* tetragonal InCd₂KSe₄ in I4̄2m, tetragonal: r2SCAN+D3(BJ)-ATM (remark: doubtful: it relaxed to a cell whose proportions differ from the given one's by over 8%) formation energy -0.84 eV per atom
* tetragonal ordered ZrCuGe₀.₅Si₀.₅Sb in P4̄m2, tetragonal: DFT-LDA (remark: doubtful: it includes the strain energy of another functional's geometry) formation energy -0.45 eV per atom
* tetragonal Ni₂HfSi₂ in I4/mmm, tetragonal: GGA-PBEsol density of states within about 0.2 eV of the Fermi level 0.522 states/eV per atom, shear modulus (Hill average) 83.47 GPa, Young's modulus (Hill average) 218.4 GPa, elastic constant C11 269.0 GPa, elastic constant C12 128.4 GPa, elastic constant C13 156.8 GPa
* cubic PdGdSb in F4̄3m, cubic: WC largest spin moment on one atom 6.934 μB
* TaNb4 in I4/mmm: r²SCAN density of states within about 0.2 eV of the Fermi level 1.407 states/eV per atom, Drude plasma energy (mean over directions) 8.359 eV, Drude plasma energy (in the basal plane) 8.526 eV, Drude plasma energy (along c) 8.014 eV, resistivity times mean free path, ρλ (mean over directions) 4.395 10⁻¹⁶ Ω m², resistivity times mean free path, ρλ (in the basal plane) 4.192 10⁻¹⁶ Ω m²
* MgSiO₃ post-perovskite in Cmcm, orthorhombic, -1% axial strain in the [010] direction: r²SCAN volume 8.1 Å³ per atom [experiment: unstrained MgSiO3 (Pbca): volume 10.43 Å³/atom (diffraction)]
* Ca2Pb3Bi2O2 in P-4m2: vdW-DF-cx formation energy -1.02 eV per atom
* trigonal Mg₂BaS₃ in P3̄m1, trigonal: PBEsol+D3(BJ) formation energy -1.74 eV per atom
* ideal β-cristobalite GeO₂: rigid-ion Morse (force field) volume 20.8 Å³ per atom [experiment: GeO2 (P42/mnm): volume 9.22 Å³/atom (diffraction)]
* monoclinic AgCuB₂S₂Se₂ in C2, monoclinic: r²SCAN volume 16.5 Å³ per atom
* TiSn3S3Se5 in P3m1, -0.8% uniaxial strain along [1-100]: rVV10 (remark: without LO-TO splitting) highest zone-center phonon frequency 307 cm⁻¹
* VCr3Ru4 in Im-3m: PBEsol+SOC (remark: doubtful: the cell and its end members may not have kept one structure) energy of mixing from VRu and CrRu in the Pm-3m structure -15.19 meV/atom